Crystal	Space group	Case	Functional	Remark	Result	measured
rhombohedral Bi	R-3m	-	DFT (PBE)	-	volume 36.8 Å³ per atom	volume 34.99 Å³/atom (4 K, diffraction)
monoclinic MoReSe4	Cm	-3.6% uniaxial deformation along [100]	rev-vdW-DF2	-	theoretical band gap 0.00 eV	-
tetragonal HfZrC2	P4/mmm	-	DFT (r2SCAN)	-	density 9.558 g/cm³; mean distance to the nearest neighbour 2.337 Å; lattice constant a 3.304 Å; lattice constant c 4.674 Å; mean distance from the Zr site to its 6 nearest neighbours 2.337 Å	-
IrAl2	P4/mmm	-	MS2	-	volume 16.9 Å³ per atom	-
tetragonal RuNiGe2	P4/mmm	-	DFT (r2SCAN)	-	formation energy -0.06 eV per atom	-
rhombohedral NiCoC2O6	R-3	-	DFT (PBEsol)	doubtful: it includes the strain energy of another functional's geometry	formation energy -1.13 eV per atom	-
orthorhombic CsCdF2I	Pmmm	constrained to the CsPbF2I lattice	DFT (PBE)	-	mean distance to the nearest neighbour 2.788 Å; mean distance from the Cd site to its 4 nearest neighbours 2.382 Å	-
TiSn2S3Se3	P3m1	-2.25% biaxial strain in the (0001) plane	hybrid DFT (HSE06)	-	theoretical band gap 0.63 eV	-
NiAg	R-3m	-	EAM (force field)	-	elastic Debye temperature 271.2 K	-
rhombohedral TaCr3Si4	R3	+3% uniaxial deformation along [0001]	DFT (PBEsol)	-	mean transverse strain -0.798 %	-
Au2CuInSn	P3m1	-3% biaxial strain in the (11-20) plane	revPBE	-	density of states within about 0.2 eV of the Fermi level 0.290 states/eV per atom	-
stannite Cu2HgSiTe4	-	-	r2SCAN+D3(BJ)	-	volume 27.5 Å³ per atom	-
Fe2IrNi3B6	Amm2	-	DFT (r2SCAN)	-	net magnetic moment 0.30 μB per atom	-
monoclinic Na2LaLuS4	C2/m	-	MACE-MPA-0 (machine-learned potential)	-	shear modulus (Hill average) 23.28 GPa; Young's modulus (Hill average) 58.01 GPa; Poisson's ratio (Hill average) 0.246; longitudinal speed of sound in a polycrystal 4.047 km/s; transverse speed of sound in a polycrystal 2.348 km/s; elastic Debye temperature 269.0 K	-
cubic SrCa3F8	Pm-3m	+2% uniaxial deformation along [111]	DFT (PBEsol)	-	energy relative to the unstrained cell 1.209 meV/atom; uniaxial stress, positive in tension 1.599 GPa	-
orthorhombic TiPtSi2	Pmmm	-3.6% uniaxial deformation along [010]	DFT (PBEsol)	-	volume 14.0 Å³ per atom	-
monoclinic Na2VAlO4	C2/m	AFM, alternating (010) planes	HSE03	-	largest spin moment on one atom 1.556 μB	-
hexagonal Rh6B2Sn5	P-62m	+0.8% uniaxial deformation along [11-20]	DFT (PBEsol)	-	volume 16.1 Å³ per atom	unstrained Rh6B2Sn5 (P-62m): volume 15.92 Å³/atom (diffraction)
RuFe2Pt	P4/mmm	-	DFT (PBEsol)	-	lattice constant a 3.823 Å; lattice constant c 3.489 Å; density 13.28 g/cm³; mean distance to the nearest neighbour 2.588 Å; shortest distance from Ru to its first shell of neighbours 2.588 Å; longest distance from Ru to its first shell of neighbours 2.703 Å	-
Fe4V4Ge7	I4/mmm	-	DFT (PBE)	-	net magnetic moment 0.00 μB per atom	-
BaTaNb2O6	Cm	-	LAK	doubtful: it includes the strain energy of another functional's geometry	formation energy -2.57 eV per atom	-
tetragonal HfZr3O8	P-42m	biaxially strained by -3% in the (110) plane, cell otherwise fixed	DFT (PBEsol)	-	static dielectric constant 30.8	-
orthorhombic WTaSe3Te	Imm2	-	PBE+D3(BJ)	-	volume 21.7 Å³ per atom	-
orthorhombic Si2N2O	Cmc21	biaxially strained by +3% in the (100) plane	DFT (r2SCAN)	-	theoretical smallest direct gap 5.039 eV	-